When InGa5As6 (P3m1) (-3% uniaxial strain along [0001]) is calculated with DFT (PBEsol), the a-axis lattice constant is 4.059 angstrom, the lattice parameter c is 19.44 angstrom, the theoretical density is 5.465 g/cm³, the nearest-neighbor distance averaged over all atoms is 2.435 angstrom, the shortest bond length from As to its first coordination sphere is 2.409 angstrom and the distance from As to its farthest first-shell neighbor is 2.586 angstrom. When Pb2Cs2Br3Cl3 (R-3m, #166) (under biaxial strain of +2% in the (0001) plane, other dimensions fixed) is calculated with HSE06@PBE, the calculated VBM–CBM gap is 2.39 eV. Experimentally, unstrained CsPbBr1.5Cl1.5 (alloy, Pnma) has a band gap of 2.72 eV.